| Crystal | Space group | Case | measured | Theory | Remark | Result |
|---|---|---|---|---|---|---|
| CrGeTe3 | - | sheet, -2.4% biaxial strain in its plane | - | PBE | doubtful: the k-mesh, or the interpolation on it, may be too coarse | largest atomic spin magnetic moment 2.883 Bohr magnetons |
| WTi3O8 (tungsten titanium oxide) | C222 | -1.5% biaxial strain in the (010) plane | - | PBEsol | - | largest atomic spin magnetic moment 0.447 Bohr magnetons; strain-induced change in total energy 4.100 meV/atom; mean in-plane stress σ∥ (positive = tensile) -3.679 GPa |
| NiWO3F2 | Cmcm | - | - | PBE+U | - | largest atomic spin magnetic moment 1.840 Bohr magnetons |
| Rb2CrSi3O9 | P1 | - | - | r²SCAN | - | largest atomic spin magnetic moment 2.070 Bohr magnetons |
| Co2HfO5 | Cmcm | - | - | PBE+U | - | largest atomic spin magnetic moment 3.080 Bohr magnetons |
| Li2MgMn3O8 (lithium magnesium manganese oxide) | R-3m | -2.4% uniaxial strain along [0001] | unstrained Li2MgMn3O8 (cation-ordered cubic spinel, P4332): ordered moment 3 μB (powder, for Mn, 1.8 K, SQUID magnetisation isotherm up to 7 T) | r²SCAN | - | largest atomic spin magnetic moment 2.869 Bohr magnetons |
| cubic double perovskite strontium nickel molybdate | - | at 4.5 GPa | Sr2NiMoO6 (I4/m): ordered moment 1.88 μB (for Ni, at 20 K, by neutron diffraction, on a powder) | PBEsol+U | - | largest atomic spin magnetic moment 1.779 Bohr magnetons |
| FePb2TaO6 (iron lead tantalum oxide) | Fm-3m | - | FePb2TaO6 (alloy, R3m): ordered moment 3.08 μB (for Fe, 10 K, neutron powder diffraction) | PBE | - | largest atomic spin magnetic moment 4.008 Bohr magnetons |
| Ti2CoSi (titanium cobalt silicide) | F-43m | - | - | LDA | - | largest atomic spin magnetic moment 1.228 Bohr magnetons |
| Li2Mn3SbO8 | C2/m | - | - | rSCAN | - | largest atomic spin magnetic moment 3.721 Bohr magnetons |
| CuZnCrF6 (copper zinc chromium fluoride) | P-31c | - | - | PBE+U | - | largest atomic spin magnetic moment 3.000 Bohr magnetons |
| thortveitite-type erbium disilicate | - | - | ordered moment 6.61 μB (for Er, at 0.32 K, by neutron diffraction, on a powder) | HSE06 | - | largest atomic spin magnetic moment 2.967 Bohr magnetons |
| intermetallic IrMn | P4/mmm | -1.5% uniaxial strain along [110] | - | PBE | doubtful | largest atomic spin magnetic moment 1.153 Bohr magnetons |
| K5CoO4 (potassium cobalt oxide) | Pmn2_1 | - | - | PBE+U | - | largest atomic spin magnetic moment 2.940 Bohr magnetons |
| CdMnSeTe | Cm | -1.5% biaxial strain in the (001) plane | - | LDA | - | largest atomic spin magnetic moment 4.729 Bohr magnetons |
| rutile vanadium dioxide | - | spins alternating (101) planes | - | LDA+U | - | largest atomic spin magnetic moment 0.945 Bohr magnetons |
| LuFe2O4 (lutetium iron oxide) | C2/m | - | - | HSE06 | - | largest atomic spin magnetic moment 3.906 Bohr magnetons |
| Nd2O2S | P-3m1 | - | - | PBE | - | largest atomic spin magnetic moment 2.816 Bohr magnetons |
| Cd4Mn2O7 | Cmce | - | - | r²SCAN | - | largest atomic spin magnetic moment 3.620 Bohr magnetons |
| cuprous chromite | C2/m | +1% biaxial strain in the (001) plane, other dimensions held | unstrained CuCrO2 (R-3m): ordered moment 2.8 μB (single crystal, for Cr, 5 K, neutron diffraction) | PBEsol | - | largest atomic spin magnetic moment 2.689 Bohr magnetons; strain-induced change in total energy 1.545 meV/atom; mean in-plane stress σ∥ (positive = tensile) 2.793 GPa |
| In2MnSnTe4 (indium manganese tin telluride) | I-42m | -1.6% biaxial strain in the (001) plane | - | PBEsol | - | largest atomic spin magnetic moment 4.041 Bohr magnetons; strain-induced change in total energy 1.855 meV/atom; mean in-plane stress σ∥ (positive = tensile) -0.656 GPa |
| NiO | R-3m | +3% biaxial strain in the (0001) plane | unstrained NiO (rhombohedral, R-3m): ordered moment 2 μB (for Ni, neutron diffraction) | PBE | - | largest atomic spin magnetic moment 1.356 Bohr magnetons; strain-induced change in total energy 12.43 meV/atom; mean in-plane stress σ∥ (positive = tensile) 7.222 GPa |
| shandite-type Co3Sn2S2 | - | - | ordered moment 0.3 μB (rhombohedral shandite, for Co, earlier transport measurements as cited) | optB88-vdW | - | largest atomic spin magnetic moment 0.334 Bohr magnetons |
| Mg2Fe5GeC2 | P4/mbm | - | - | PBE | - | largest atomic spin magnetic moment 0.900 Bohr magnetons |